First-principles data

When hexagonal gallium(III) sulfide (space group P6₁, No. 169) ((0001) in-plane biaxial strain of +2%) is calculated with GGA-PBEsol, the mean atomic volume is 22 Å³ per atom. When unstrained Ga2S3 (Cc) is measured, the volume is 21.34 Å³/atom (294 K, diffraction).

When InNaRb₂Br₄ (space group P2/m, No. 10) is calculated with r2SCAN+rVV10+SOC, the ΔEf is -1.7 eV/atom.

When AgCuPS4 (space group I-4) is calculated with r²SCAN, the a is 5.929 Å, the c is 8.612 Å, the ρ is 3.627 g/cm^3, the average nearest-neighbor distance ⟨dNN⟩ is 2.149 Å, the smallest first-neighbour distance of silver is 2.522 Å and the maximum distance from Ag to its first-shell neighbors is 2.522 Å.

When TlRbO₂ (space group R3m, No. 160) is calculated with r²SCAN (remark: doubtful), the direction-averaged hole mass mh (harmonic mean) is 1.805 m₀.

When Mg3GeO (space group Pm-3m) is calculated with rev-vdW-DF2, the ΔEf is -1.2 eV/atom.

We ran r²SCAN on Ba₂TlKBr₆ (space group R3, No. 146) (lattice parameters set to KTlPb₂Br₆ values) and found that its calculated band-gap energy is 4.5 eV.

We ran GGA-PBEsol on Be2CdZn2S5 (space group R3m) and found that its lowest optical phonon frequency at Γ (imaginary shown as negative) is 42.39 cm-1, its direction-averaged optical dielectric constant is 5.895, its n∞ (orientational average) is 2.428 and its ne − no is 0.074.

We ran r²SCAN on InNiF6 (space group R-3) (+1.5% uniaxial strain along [0001]) (remark: without LO-TO splitting) and found that its highest phonon wavenumber at q = 0 (without LO–TO splitting) is 595 cm-1.

When Cd3Ga3Bi3SeS2 (space group Cm) is calculated with SevenNet-0 (machine-learned potential), the bulk modulus B0 is 32 GPa.

When NiTiSi₄ (space group P4/mmm, No. 123) ((100) in-plane biaxial strain of -1.6%) is calculated with SCAN+rVV10, the density of electronic states g(E) within roughly 0.2 eV on either side of the Fermi level is 0.341 states/eV per atom, the E_strain is 6.776 meV per atom and the half-trace of the in-plane stress tensor (compression negative) is -5.147 GPa.

When ThSe2Cl2 (space group C2/m) (+3% biaxial strain in the (001) plane, other dimensions held) is calculated with r2SCAN+D3(BJ), the E_strain is 11.60 meV per atom and the half-trace of the in-plane stress tensor (compression negative) is 1.978 GPa.

We ran MS0 on Hf₂Ge (space group I4/mcm, No. 140) (uniaxial ε_[100] = +4.5%, ε⊥ = 0) (remark: doubtful) and found that its density of electronic states g(E) within roughly 0.2 eV on either side of the Fermi level is 0.352 states/eV per atom.